Simulation summary

| Formula | Space group | Case | Method | Remark | Result | experimental value |
|---|---|---|---|---|---|---|
| lutetium osmium boride (LuOs3B2) | P6/mmm | - | r2SCAN | - | mass density 16.18 g/cm3; signed distance to the hull of all other phases (positive above) 83 meV atom⁻¹; E_coh 7.16 eV per atom; D(EF) 0.44 per eV per atom | - |
| intermetallic Ni2HfGa | Fm-3m | - | r2SCAN | - | average volume per atom 13.7 Å^3/atom | volume 13.81 Å³/atom (diffraction) |
| BaRh | Pnma | (101) surface | r2SCAN | - | vacuum work function 2.01 eV | - |
| thallium zinc fluoride (TlZnF3) | Pm-3m | - | HSE06 | - | calculated band-gap energy 5.06 eV | - |
| cobalt vanadium silicide (Co2VSi) | F-43m | - | r2SCAN | - | E_f -0.19 eV per atom | - |
| silver cadmium gallium selenide (Ag2CdGa4Se8) | P2 | - | r2SCAN+rVV10 | - | average volume per atom 25.1 Å^3/atom | - |
| Nb2TcRhAs2 | P21/m | (10-1) surface | RPBE | on (10−1), nearest to Nb | RPBE activation energy for N2 dissociation from the gas phase 1.14 eV; RPBE activation energy for N2* dissociation 1.59 eV; RPBE energy of the N2 dissociation transition state relative to the gas-phase molecule and clean surface 1.14 eV | - |
| calcium uranium cobalt silicide (CaUCoSi6) | P4mm | - | r2SCAN | - | site magnetic moment (max.) 1.98 μB; saturation magnetic polarisation Js 0.00 T; absolute spin polarisation at the Fermi level 0.0 %; min(E_non-FM) − EFM -70 meV per magnetic atom | - |
| aluminum-doped 4H-SiC with a doping concentration of 10^18 cm⁻³, grown at 2025 °C, an anion share of 1 and a hydrogen pressure of 10^−0.5 bar | - | - | Our DFT code (r2SCAN) | hydrogen from H2 or its compound with the anion, whichever gives it the lower chemical potential; in holes, at the solubility limit | log10 of the maximum achievable doping in cm⁻³ 20.50 | - |
| Lu2HfO4I2 | I4/mmm | - | r2SCAN+rVV10 | - | calculated minimum direct band gap 3.82 eV | - |
| GdMg2Ni9 | R-3m | interstitial H | r2SCAN | - | single-atom hydrogen binding energy in the host 0.07 eV; partial atomic volume of a single added H atom 3.4 Å3; change in total magnetic moment of the cell on adding one H atom 0.54 μB | - |
| magnesium aluminum phosphide (Mg3AlP3) | P63mc | - | HSE06 | - | calculated band-gap energy 1.41 eV | - |
| −1%-strained GaIn3As4 | - | - | VASP (mBJ) | - | log10 of the direct eeh Auger coefficient -28.50 cm⁶/s; min(ΔEΓX, ΔEΓL) 0.544 eV | - |
| mercury indium gallium sulfide (HgInGaS4) | I-4 | - | r2SCAN | - | average volume per atom 24.9 Å^3/atom | - |
| samarium nickel germanide (SmNiGe) | P4/nmm | - | PBEsol | - | average volume per atom 18.7 Å^3/atom | - |
| palladium lead bismuth phosphide (Pd4PbBi2P) | Imm2 | - | r2SCAN | - | average volume per atom 20.5 Å^3/atom | - |
| ⅔ P + ⅓ Cl on Ge(111) at +1.2% strain | - | - | HSE06 | - | IE 5.84 eV; E_vac − E_CBM 5.44 eV | - |
| intermetallic CaLa | P4/mmm | - | r2SCAN | - | E_f 0.12 eV per atom | - |
| InP (thickness 0.95 um, dopant conc. 1E+15 cm-3) | - | - | PBEsol | - | energy relative to the constituent binaries 0.0 meV atom⁻¹ | - |
| KBi2CuS4 | Cmc21 | element: Cu, temperature: 600, vacancies: 0 | PET-MAD corrected by r2SCAN, by classical dynamics | an upper limit | log Cu tracer diffusivity (or upper bound) in the defect-free crystal at 600 K -8.00 log₁₀ of cm²/s; log₁₀ Cu-ion conductivity (or upper bound) of the defect-free crystal at 600 K from MD with a DFT-corrected potential -3.83 S/cm | - |
| HfP2S6 | Fdd2 | (110) surface | r2SCAN+rVV10 | - | ionisation energy I at the semilocal level 6.28 eV; electron affinity (semilocal DFT) 3.79 eV | - |
| calcium ruthenium boride (CaRu2B2) | Fddd | (1 1 1) surface | r2SCAN | - | E_surf 1.51 J m-2 | - |
| lead actinium iodide (PbAcI) | P-3m1 | - | r2SCAN+rVV10 | - | magnetic moment per atom 0.00 μB per atom | - |
| mercury zinc oxide (HgZnO2) | P42/mmc | - | r2SCAN+rVV10 | - | average volume per atom 16.0 Å^3/atom | - |